C6H10N2O4 (Ibam): calculated and measured properties

Volume. In the lab it is 8.17 Å³/atom (293 K, diffraction). Calculations give 7.984 Å³/atom with rVV10, 7.72 Å³/atom with r2SCAN+rVV10, 7.867 Å³/atom with CHGNet 0.3.0+D3(BJ) (machine-learned potential), 8.378 Å³/atom with MACE-MPA-0+D3(BJ) (machine-learned potential), 7.81 Å³/atom with r2SCAN+D4, 7.965 Å³/atom with HSE06+D3(BJ), 7.768 Å³/atom with r2SCAN+D3(BJ) and 7.973 Å³/atom with HSE06+D3.